Calculated properties

With r2SCAN, we obtain for rhombohedral Be1 Cd2 S4 Zn1 (R3m, No. 160) (uniaxial strain ε = +2.4% along [11-20]) (remark: without LO-TO splitting) a highest-frequency Γ mode without LO–TO splitting of 609 cm^-1.

Calculations on beta-NaFeO2-type MgSiN2 ((100) biaxial strain, ε = +1.5%) with r2SCAN yield a maximum distance from Mg to its first-shell neighbors of 2.149 Å and an out-of-plane strain ε_⊥ for the (100) orientation of -0.989 %.

Calculations on tetragonal Ag1 In1 Te2 (I-42d, No. 122) with HISS (remark: without LO-TO splitting) yield a highest-frequency Γ mode without LO–TO splitting of 172 cm^-1. Experiment gives it a highest zone-centre phonon of 168 cm⁻¹ (far-infrared reflectivity).

Calculations on HfMo2O8 (P-3m1) (-3.6% biaxial strain in the (0001) plane) with r2SCAN+D3(BJ) (remark: without LO-TO splitting) yield a highest-frequency Γ mode without LO–TO splitting of 1064 cm^-1.

Calculations on trigonal Ge1 Mg2 O4 (P-3m1, No. 164) with DD-RSH-CAM yield a calculated band gap E_g of 7.7 eV. When Ge1 Mg2 O4 (spinel, Fd-3m) is measured, the optical gap is 5.1 eV (film, spectroscopic ellipsometry).

Calculations on tetragonal Al1 Cu1 V1 (I4mm, No. 107) (cell parameters taken from TaCuAl) with HSE06 yield a calculated band gap E_g of 0.0 eV.

With HSE06, we obtain for tetragonal Pd1 Rh2 Zn3 (P4/mmm, No. 123) (P = 12 GPa) a volume per atom of 13 Å³/atom.

Calculations on triclinic Cd1 O2 S1 Se1 Zn3 (P1, No. 1) with LDA (remark: doubtful: it includes the strain energy of another functional's geometry) yield a formation energy referenced to the C2 phases of Zn3CdO2S2 and Zn3CdO2Se2 of 3.885 meV/atom.

With HISS, we obtain for LaCu2Ga3 (P6/mmm) (remark: without LO-TO splitting) a highest-frequency Γ mode without LO–TO splitting of 245 cm^-1.

Calculations on tetragonal Ca4 Se3 Te1 (I4/mmm, No. 139) with PET-MAD-S 1.6 (machine-learned potential) yield a G_H of 32.60 GPa, a VRH Young's modulus of 79.60 GPa, a second-order elastic constant C11 of 104.3 GPa, a second-order elastic constant C12 of 18.63 GPa, a second-order elastic constant C13 of 18.73 GPa and a second-order elastic constant C33 of 107.1 GPa.

With Stillinger-Weber (force field), we obtain for monoclinic Cd2 Se1 Te2 Zn1 (Cm, No. 8) a bulk modulus K of 51 GPa.

Calculations on orthorhombic F5 K1 Na1 O1 Rb1 Ti1 (Imm2, No. 44) with HSE06 yield a calculated band gap E_g of 6.2 eV.

With HISS, we obtain for trigonal C1 Hf2 N3 Ta2 (P3m1, No. 156) (cell parameters taken from Hf2Zr2CN3) a density of electronic states g(E) within roughly 0.2 eV on either side of the Fermi level of 0.297 states/eV per atom.

With HLE17, we obtain for NaRhSe2 (P-3m1) (remark: doubtful) a reciprocal of the direction-averaged inverse hole effective mass of 2.092 m_e.

With r2SCAN, we obtain for triclinic Ag4 O3 S3 (P1, No. 1) ((100) biaxial strain, ε = +2%) a volume per atom of 17 Å³/atom.

With MEAM (force field), we obtain for delta-Al3Ni2 (P-3m1, No. 164) (-3% axial strain along [11-20] at fixed cross-section) a strain-induced change in total energy of 8.365 meV/atom and a σ_uniaxial (tensile > 0) of -6.591 GPa.